| formula | space group | case | experimental value | method | remark | IP [eV] |
|---|---|---|---|---|---|---|
| Bi3Sb3Se3Te2S4 | - | two-dimensional structure | - | PBEsol | - | 5.6 |
| monoclinic Ga4Te2SeS | Pm, No. 6 | two-dimensional structure, number of layers: 1 | - | PBE+D3(BJ) | doubtful | 5.5 |
| tetragonal NbNO | I4_1md, No. 109 | (100) facet, film 5.9 angstroms in thickness | - | SCAN | - | 6.5 |
| monoclinic Hf2ZrS4Se2 | C2/m, No. 12 | two-dimensional structure, 2-layer | - | PBE+D3(BJ) | - | 5.9 |
| monoclinic Ga4PAsSb2 | Cm, No. 8 | (010) facet, film 8.3 angstroms in thickness | - | PBEsol | - | 4.8 |
| rhombohedral GaAl4PSb4 | R3m, No. 160 | (11-20) facet, film 6.4 angstroms in thickness | - | PBEsol | - | 5.0 |
| wurtzite indium antimonide | P6_3mc, No. 186 | (10-10) facet, film 4.0 angstroms in thickness | InSb (F-43m): ionisation energy 4.77 eV | WC | - | 4.7 |
| ordered GaTe0.5Se0.5 | - | two-dimensional structure, with +0.5% equibiaxial strain applied in the sheet plane | - | WC | doubtful | 5.7 |
| trigonal TiSi3C4 | P3m1, No. 156 | (11-20) facet, film 7.8 angstroms in thickness | - | PBE | - | 4.7 |
| monoclinic ordered Mg0.25Zn0.75O | Cm, No. 8 | (010) facet, film 4.9 angstroms in thickness | - | HSE06@PBE | - | 7.3 |
| GaS (gallium(II) sulfide) | - | neutral sulfur on the gallium site (SGa) in a sheet, simulation box of 36 atoms | - | r2SCAN+rVV10 | doubtful | 6.2 |
| tetragonal ordered MgS0.6Te0.4 | I-4m2, No. 119 | (100) facet, film 8.6 angstroms in thickness | - | PBEsol | - | 5.5 |
| orthorhombic silver indium sulfide | - | (100) facet, film 10.5 angstroms in thickness | - | HSE06@PBE | - | 6.5 |
| rhombohedral B2AsSb | R3m, No. 160 | (11-20) facet, film 8.9 angstroms in thickness | - | PBE | - | 4.9 |
| fluorite cadmium fluoride | - | (111) facet, film 19.0 angstroms in thickness | CdF2 (Fm-3m): ionisation energy 11.7 eV (photoemission threshold, UPS) | LAK | - | 8.8 |
| 2H-tungsten disulfide | P6_3/mmc, No. 194 | two-dimensional structure, 4-layer | WS2 (R3m): ionisation energy 5.74 eV (film, 1 layer) | r2SCAN+rVV10 | - | 5.4 |
| chalcopyrite copper gallium diselenide | - | (110) facet, film 7.9 angstroms in thickness | - | PBEsol | - | 5.2 |
| orthorhombic Ga3AsN2 | Cmc2_1, No. 36 | (010) facet, film 8.9 angstroms in thickness | - | HSE03 | - | 5.6 |
| wurtzite InP | P63mc | (10-10) surface, 3.6 Å film | InP (phase not stated): ionisation energy 5.69 eV (photothreshold) | PBEsol | - | 5.3 |
| In3AlGa2Se3Te3 | - | sheet | - | AM05 | doubtful | 4.8 |
| WMoTe4 | Pmma | sheet, 1 layer | - | r2SCAN | - | 4.9 |
| orthorhombic GaAl2N3 | Imm2, No. 44 | (010) facet, film 18.7 angstroms in thickness | - | HSE06@PBE | - | 6.6 |
| monoclinic ZrSnS4 | P2/m, No. 10 | two-dimensional structure, 2-layer | - | r2SCAN+rVV10 | - | 6.9 |
| rhombohedral Bi2Te3 (bismuth telluride) | R-3m, No. 166 | two-dimensional structure, 3-layer | Bi2Te3 (R-3m): ionisation energy 5.3 eV (photoemission threshold) | HSE06 | - | 5.1 |